## Cu2Y (No. 74)
rev-vdW-DF2 results
shear modulus (isotropic average): 22.6 GPa
polycrystalline elastic modulus E: 62.4 GPa
effective isotropic Poisson ratio: 0.380
elastic stiffness constant C11: 134 GPa
elastic stiffness constant C12: 62.3 GPa
elastic stiffness constant C13: 90.7 GPa

## zinc-blende ZnS (F-43m)
vdW-DF2 results
shear modulus (isotropic average): 30.1 GPa
polycrystalline elastic modulus E: 77.2 GPa
effective isotropic Poisson ratio: 0.281
elastic stiffness constant C11: 83.8 GPa
elastic stiffness constant C12: 46.3 GPa
elastic stiffness constant C13: 46.3 GPa
measured: shear modulus 33 GPa (cubic, polycrystal, 293 K), Young's modulus 75 GPa (zincblende), Poisson's ratio 0.32 (β), C11 104.6 GPa (cubic, 293 K), C12 62.7 GPa (zinc blende)

## beta-F2Pb
PBE results
shear modulus (isotropic average): 22.6 GPa
polycrystalline elastic modulus E: 60.9 GPa
effective isotropic Poisson ratio: 0.347
elastic stiffness constant C11: 102 GPa
elastic stiffness constant C12: 48.6 GPa
elastic stiffness constant C13: 48.6 GPa
measured: shear modulus 22.43 GPa (fluorite, 298 K, Hill average of single-crystal elastic constants, resonance), Young's modulus 60.6 GPa (β), Poisson's ratio 0.33 (β), C11 88.8 GPa (fluorite, single crystal), C12 47.2 GPa (cubic, single crystal, 300 K)

## pyrochlore O7Ti2Yb2
HSE06 results
shear modulus (isotropic average): 114 GPa
polycrystalline elastic modulus E: 289 GPa
effective isotropic Poisson ratio: 0.271
elastic stiffness constant C11: 381 GPa
elastic stiffness constant C12: 126 GPa
elastic stiffness constant C13: 126 GPa

## hexagonal ReB2 (P63/mmc)
BLYP results
shear modulus (isotropic average): 249 GPa
polycrystalline elastic modulus E: 588 GPa
effective isotropic Poisson ratio: 0.183
elastic stiffness constant C11: 591 GPa
elastic stiffness constant C12: 130 GPa
elastic stiffness constant C13: 114 GPa
measured: shear modulus 273 GPa (hexagonal ReB2 type, 295 K, resonant ultrasound spectroscopy), Young's modulus 642 GPa (polycrystal, 300 K, resonant ultrasound spectroscopy), Poisson's ratio 0.163 (polycrystal, 300 K, resonant ultrasound spectroscopy), C11 674 GPa (hexagonal ReB2 type, 295 K, resonant ultrasound spectroscopy), C12 192 GPa (hexagonal ReB2 type, 295 K, resonant ultrasound spectroscopy), C13 185 GPa (295 K, resonant ultrasound spectroscopy)

## α-O8P2Sr3
vdW-DF-cx results
shear modulus (isotropic average): 50.8 GPa
polycrystalline elastic modulus E: 129 GPa
effective isotropic Poisson ratio: 0.274
elastic stiffness constant C11: 158 GPa
elastic stiffness constant C12: 62.1 GPa
elastic stiffness constant C13: 54.3 GPa

## CSTi2 MAX phase
RPBE results
shear modulus (isotropic average): 126 GPa
polycrystalline elastic modulus E: 303 GPa
effective isotropic Poisson ratio: 0.200
elastic stiffness constant C11: 315 GPa
elastic stiffness constant C12: 89.8 GPa
elastic stiffness constant C13: 92.2 GPa
measured: shear modulus 128 GPa (hexagonal MAX phase, polycrystal, 298 K, sound velocities), Young's modulus 316 GPa (polycrystal), Poisson's ratio 0.16 (211 MAX phase)

## Th3P4-type La3S4
LDA results
shear modulus (isotropic average): 41.6 GPa
polycrystalline elastic modulus E: 108 GPa
effective isotropic Poisson ratio: 0.304
elastic stiffness constant C11: 151 GPa
elastic stiffness constant C12: 62.4 GPa
elastic stiffness constant C13: 62.4 GPa

## Eu (No. 229)
PBEsol results
shear modulus (isotropic average): 9.60 GPa
polycrystalline elastic modulus E: 24.0 GPa
effective isotropic Poisson ratio: 0.251
elastic stiffness constant C11: 20.0 GPa
elastic stiffness constant C12: 14.1 GPa
elastic stiffness constant C13: 14.1 GPa
measured: Eu (bcc, Im-3m): shear modulus 7.9 GPa (300 K), Young's modulus 18.2 GPa, Poisson's ratio 0.152

## hP12-WB2 (P63/mmc)
optB88-vdW results
shear modulus (isotropic average): 211 GPa
polycrystalline elastic modulus E: 518 GPa
effective isotropic Poisson ratio: 0.227
elastic stiffness constant C11: 580 GPa
elastic stiffness constant C12: 146 GPa
elastic stiffness constant C13: 191 GPa

## CsCl-type BrTl (No. 221)
LDA results
shear modulus (isotropic average): 13.1 GPa
polycrystalline elastic modulus E: 34.8 GPa
effective isotropic Poisson ratio: 0.327
elastic stiffness constant C11: 50.4 GPa
elastic stiffness constant C12: 25.2 GPa
elastic stiffness constant C13: 25.2 GPa
measured: shear modulus 8.8 GPa, Young's modulus 23 GPa, Poisson's ratio 0.32, C11 37.6 GPa (cubic, single crystal, 298 K), C12 14.8 GPa (cubic, single crystal, 298 K)

## rock-salt FK
vdW-DF3-opt2 results
shear modulus (isotropic average): 18.8 GPa
polycrystalline elastic modulus E: 47.7 GPa
effective isotropic Poisson ratio: 0.268
elastic stiffness constant C11: 77.1 GPa
elastic stiffness constant C12: 12.9 GPa
elastic stiffness constant C13: 12.9 GPa
measured: shear modulus 17 GPa (rocksalt), Young's modulus 41 GPa, Poisson's ratio 0.28, C11 65.8 GPa (rock salt, single crystal), C12 14.27 GPa (B1, single crystal, 298 K, adiabatic)